Task: estimate the r²SCAN result for MgSnAsP in Pna2_1.
Answer: formation energy -0.41 eV per atom

Task: estimate the r²SCAN result for Cs2CrH5 in P4/mmm.
Answer: formation energy -0.23 eV per atom

Task: estimate the r²SCAN result for Li6CuH8 in Fm-3m.
Answer: formation energy -0.30 eV per atom

Task: estimate the r²SCAN result for NiAs-type manganese selenide.
Answer: formation energy -0.93 eV per atom
Experiment gives MnSe (Fm-3m) a formation enthalpy of -156.5 kJ/mol (powder, 298 K, Knudsen effusion at 1414-1628 K).

Task: estimate the r²SCAN result for V2NiSi in P4_2/mmc.
Answer: formation energy -0.44 eV per atom

Q: What does r²SCAN+D4 give for SbBrF2 in Cmc21?
A: The formation energy is -1.86 eV per atom.

Q: What does r²SCAN give for Ti7Pd9Sb9 in C2?
A: The formation energy is -0.65 eV per atom.

Task: estimate the r²SCAN result for WFe2B2 in P4/mbm.
Answer: formation energy -0.30 eV per atom